DFT results

crystal, symmetry, system, method, remark, result, experimental value
HfZr₄Ga, #123, -, GGA-PBEsol, -, "bulk resistivity × MFP, c direction 24.68 10⁻¹⁶ Ω m²; Poisson's ratio from the Hill-averaged bulk and shear moduli 0.348; v_L (polycrystal) 4.337 km/s; transverse elastic wave velocity in the polycrystal 2.096 km/s; Debye temperature from elastic constants 254.8 K", -
cubic double perovskite strontium aluminum niobate, -, "(111) biaxial strain, ε = +1%", r²SCAN, -, ΔE vs. the undeformed cell 2.702 meV atom⁻¹; mean in-plane normal stress in the tension-positive convention 3.901 GPa, -
PtIrSi, #129, -, GGA-PBEsol, -, volume per atom 14.7 Å³ per atom, -
MgHfPd2, Fm-3m, -, PBEsol+DMFT, -, highest long-lived on-site d-electron moment in the paramagnetic (PM) phase 0.000 μ_B; max. instantaneous d moment 0.717 μ_B; quasi-particle mass in units of the bare band mass 1.007, -
Sn4Se5, I4/m, -, HSE, -, C33 82.35 GPa; C44 12.93 GPa; Poisson's ratio from the Hill-averaged bulk and shear moduli 0.327; v_L (polycrystal) 3.375 km/s; transverse elastic wave velocity in the polycrystal 1.710 km/s; Debye temperature from elastic constants 189.2 K, -
Mg₂CdSe₂Te, #36, -3% axial strain in the [100] direction, r²SCAN, -, ΔE vs. the undeformed cell 3.768 meV atom⁻¹; stress along the uniaxial loading direction (positive for tension) -1.395 GPa, -
BaRuAs, #129, "(001)-plane biaxial strain: +2%, cell clamped out of plane", r²SCAN, without LO-TO splitting, maximum zone-center phonon frequency (no LO-TO splitting) 250 cm^-1, -
Zn₆SSe₂Te₃, #156, -, Stillinger-Weber (force field), -, C44 27.53 GPa; Poisson's ratio from the Hill-averaged bulk and shear moduli 0.322; v_L (polycrystal) 4.911 km/s; transverse elastic wave velocity in the polycrystal 2.517 km/s; Debye temperature from elastic constants 286.4 K, -
ordered Ta₁.₅Nb₀.₅Ru, #38, -, GGA-PBEsol, -, density of states N(E) averaged over approximately E_F ± 0.4 eV 0.816 states/eV per atom; Voigt–Reuss–Hill shear modulus 72.93 GPa; modulus of elasticity (Hill average) 199.3 GPa; highest Γ-point phonon frequency of the simulation cell 231.1 cm^-1; mixing enthalpy with respect to I4/mmm Ta₂Ru and I4/mmm Nb₂Ru -1.889 meV atom⁻¹; Poisson's ratio from the Hill-averaged bulk and shear moduli 0.366, -
2H-molybdenum(IV) telluride, -, -1% axial strain in the [11̄00] direction, rVV10, -, lowest q = 0 optical phonon frequency ν_opt (minus sign if imaginary) 22.73 cm^-1; average κ_L at 300 K 14.48 W/(m K); basal-plane (⊥ c) lattice thermal conductivity at T = 300 K 20.54 W/(m K); c-axis lattice thermal conductivity at 300 K 2.377 W/(m K); orientation-averaged phonon thermal conductivity at 300 K for isotopically pure material 15.38 W/(m K), "unstrained MoTe2 (P63/mmc): thermal conductivity = 19 W/(m K) (single crystal, in the basal plane, 300 K, beam-offset TDTR), thermal conductivity = 2.5 W/(m K) (single crystal, along c, 300 K, TDTR)"
alpha-elemental tin, #227, "(001) biaxial strain, ε = -2.4%", MACE-MPA-0 (machine-learned potential), -, volume per atom 35.1 Å³ per atom, unstrained Sn (Fd-3m): volume = 34.19 Å³/atom (diffraction)
BaMgCu₂P₂, #164, "(112̄0) biaxial strain, ε = -0.5%", BEEF-vdW, -, volume per atom 19.1 Å³ per atom, -
SrAu₂Ga, #166, -, SCAN, -, volume per atom 23.2 Å³ per atom, -
BeLi2Br4, I-42m, -, PET-OMAD-S (machine-learned potential), -, lowest q = 0 optical phonon frequency ν_opt (minus sign if imaginary) 38.74 cm^-1, -
ordered MoS₀.₂₅Te₁.₇₅, #156, -2% axial strain in the [0001] direction, rVV10, without LO-TO splitting, maximum zone-center phonon frequency (no LO-TO splitting) 345 cm^-1, -
Au4S4IBr3, P1, -, r²SCAN+D3(BJ), -, average electron effective mass 0.46 mₑ, -
ordered K₀.₅Na₀.₅GeH₃, #6, -, DFT-LDA, -, average electron effective mass 0.35 mₑ, -
ZrIrGa₅, #123, -, r²SCAN, -, E_f -0.52 eV/atom, -
Pb₃S₂Se, #15, "(001) biaxial strain, ε = -0.8%", PET-OMat-S (machine-learned potential), -, ΔE vs. the undeformed cell 0.683 meV atom⁻¹; mean in-plane normal stress in the tension-positive convention -0.497 GPa, -
MgScNO, #123, -2.4% axial strain in the [001] direction, DFT-LDA, -, volume per atom 10.0 Å³ per atom, -
ZnCdHgSe₂Te, #8, -, r²SCAN, -, highest Γ-point phonon frequency of the simulation cell 202.1 cm^-1; mixing enthalpy with respect to P3m1 Cd₂HgSe₂Te and P3m1 Zn₂HgSe₂Te 0.102 meV atom⁻¹, -
YScCu₆, #123, -, optB88-vdW, -, E_f -0.16 eV/atom, -
MgPb₂SSe₂, #164, -, TM, -, volume per atom 25.0 Å³ per atom, -
yttrium orthoscandate (YScO₃), #74, -, GGA-PBEsol, -, lowest q = 0 optical phonon frequency ν_opt (minus sign if imaginary) -105.7 cm^-1; mean high-frequency relative permittivity 4.764; zero-frequency electronic refractive index (directional average) 2.183, -